Computed values

Q: What does PBE give for C54 titanium digermanide?
A: The ΔE_f is -0.39 eV/atom.

Q: What does optB88-vdW give for Ti6VW3Si6 (P312) (remark: doubtful: the average over energy may be far from the value at the Fermi level itself, and can even change the other way)?
A: The electronic DOS in a window of about ±0.4 eV centered on the Fermi energy is 0.706 states/eV per atom.

Q: What does r²SCAN give for hexagonal TiSiC2 (P63mc) (remark: doubtful: it includes the strain energy of another functional's geometry)?
A: The ΔE_f is -0.25 eV/atom.

Q: What does PBEsol give for orthorhombic Al4CuAu (Cmme)?
A: The electronic DOS in a window of about ±0.4 eV centered on the Fermi energy is 0.336 states/eV per atom.

Task: estimate the WC result for a (10-10)-oriented hcp cadmium surface (10.2 Å thick).
Answer: electronic DOS in a window of about ±0.4 eV centered on the Fermi energy 0.347 states/eV per atom

Task: estimate the LDA result for a neutral Si-on-Co antisite in CoNiSi4 (R-3m) (24-atom cell).
Answer: electronic DOS in a window of about ±0.4 eV centered on the Fermi energy 0.263 states/eV per atom

Q: What does LDA give for MnPdSi (P-62m)?
A: The magnetization M is 0.98 μ_B/atom.

Task: estimate the LAK result for trigonal SnZrS2Se2 (P3m1).
Answer: calculated maximum bandgap in the neighbourhood of the Fermi energy 0.963 eV and calculated occupied-unoccupied gap 0.963 eV

Q: What does PET-OMAD-S+D3(BJ) (machine-learned potential) give for a freestanding sheet of rhombohedral GaInS2 (R3m) (2 layers thick)?
A: The cleavage energy E_cl is 0.45 J/m2.

Q: What does PBE give for a (100)-oriented tetragonal Al2NiTa surface (I-4m2) (3.8 Å thick)?
A: The workfunction is 4.02 eV.

Task: estimate the PBEsol result for Pb_{Ti} in rhombohedral TiNaO2 (R3m) (1 of 7 replaced).
Answer: electronic DOS in a window of about ±0.4 eV centered on the Fermi energy 0.435 states/eV per atom

Q: What does PBEsol give for Nb2Cr2CN (P4mm)?
A: The cell length a is 3.035 Å and the lattice parameter c is 7.222 Å.

Task: estimate the PBE result for a (11-20)-oriented rhombohedral In2PSb surface (R3m) (8.9 Å thick).
Answer: electron affinity 4.01 eV

Q: What does PBEsol give for monoclinic In2AlSc5N8 (P2)?
A: The avg. distance from Al to its 6 NNs is 2.147 Å and the avg. distance from In to its 6 NNs is 2.306 Å.

Q: What does r2SCAN+rVV10 give for a (010)-oriented orthorhombic WTi surface (Cmmm) (11.3 Å thick) (remark: doubtful: it includes the strain energy of another functional's geometry)?
A: The surface energy σ is 2.89 J/m2.

Task: estimate the PBEsol result for the (110) surface of MgLuYAl (F-43m) (10.2 Å film).
Answer: electronic DOS in a window of about ±0.2 eV centered on the Fermi energy 0.877 states/eV per atom

Measurements on Mo0.5W0.5Se2 (monolayer, P63/mmc) find an optical gap of 1.65 eV (monolayer, 12 K, photoluminescence).
Task: estimate the PBE result for a freestanding sheet of orthorhombic MoWSe4 (Pmmn) (1 layer thick).
Answer: calculated band-gap energy 1.55 eV

Task: estimate the rev-vdW-DF2 result for a freestanding sheet of rhombohedral FeCl2 (ferrous chloride) (R-3m) (2 layers thick).
Answer: average nearest-neighbor distance 2.449 Å, out-of-plane distance between the outermost atoms 8.726 Å and average spacing between adjacent layers 5.901 Å

Q: What does PBE give for O substituting for N in wurtzite AlN (P63mc) (under +2.4% of biaxial strain in the (0001) plane, 1 in 24) (remark: doubtful: it includes the strain energy of another functional's geometry)?
A: The substitution energy E_sub is 0.07 eV.

Task: estimate the PBEsol result for Cd4TeSSe2 (Pm).
Answer: density ρ 5.539 g/cm^3, average nearest-neighbor distance 2.608 Å, avg. distance from S to its 4 NNs 2.565 Å and avg. distance from Te to its 4 NNs 2.762 Å

Task: estimate the PBE+D3(BJ) result for tetragonal LiSbSe2 (P4/nmm).
Answer: cell length a 3.983 Å, lattice parameter c 11.60 Å, density ρ 5.173 g/cm^3, average nearest-neighbor distance 2.675 Å and average spacing between adjacent layers 11.60 Å

Q: What does SevenNet-l3i5 (machine-learned potential) give for tetragonal Y2AsPO8 (I-4m2)?
A: The S-wave velocity of the polycrystalline material is 3.478 km/s and the Debye temperature derived from elastic moduli is 492.9 K.

Task: estimate the SevenNet-0 (machine-learned potential) result for a (100)-oriented monoclinic Ag2Pd surface (C2/m) (4.6 Å thick).
Answer: surface energy σ 1.03 J/m2

Task: estimate the optB88-vdW result for a (11-20)-oriented rhombohedral SnPbSSe surface (R3m) (4.3 Å thick).
Answer: ionization potential 4.93 eV

Task: estimate the PBEsol result for Mg3Zn2CdTe6 (P31m).
Answer: ΔE_f -0.59 eV/atom

Task: estimate the PBE0@PBE result for the (11-20) surface of Mg3SSeTe (P3m1) (6.4 Å film).
Answer: electron affinity 2.73 eV

Q: What does HSE06@PBE give for neutral H_{i} in tetragonal HfZrGeSnO8 (I-4) (24-site supercell) (remark: doubtful)?
A: The calculated maximum bandgap in the neighbourhood of the Fermi energy is 2.471 eV.

Q: What does PBE give for the (010) surface of AlNbO4 (Pbcn) (5.6 Å film) (remark: doubtful: it includes the strain energy of another functional's geometry)?
A: The surface energy σ is 0.63 J/m2.

Task: estimate the PBEsol result for neutral V_{Te} in cubic PdTe2 (palladium ditelluride) (Pa-3) (24-site supercell).
Answer: avg. 1NN radial relaxation around the defect (+ outward, − inward) -0.001 Å and maximum atomic displacement in the host lattice 0.225 Å

Experimentally, ZnMgO2 (alloy, P63mc) has a band gap of 4.5 eV (film).
Q: What does GW (G0W0 from PBE) give for tetragonal ZnMgO2 (P4/mmm)?
A: The calculated band-gap energy is 3.48 eV.

Q: What does r2SCAN+SOC give for orthorhombic ZnAgPt2 (Pmmm) (biaxially strained by +1% in the (100) plane (tetragonal {100}))?
A: The electronic DOS in a window of about ±0.4 eV centered on the Fermi energy is 0.363 states/eV per atom.

Task: estimate the r²SCAN result for a (010)-cut slab of CuCoSi2 (≈12-Å-thick layer, indices in the ordered crystal's lattice basis).
Answer: electronic DOS in a window of about ±0.2 eV centered on the Fermi energy 0.467 states/eV per atom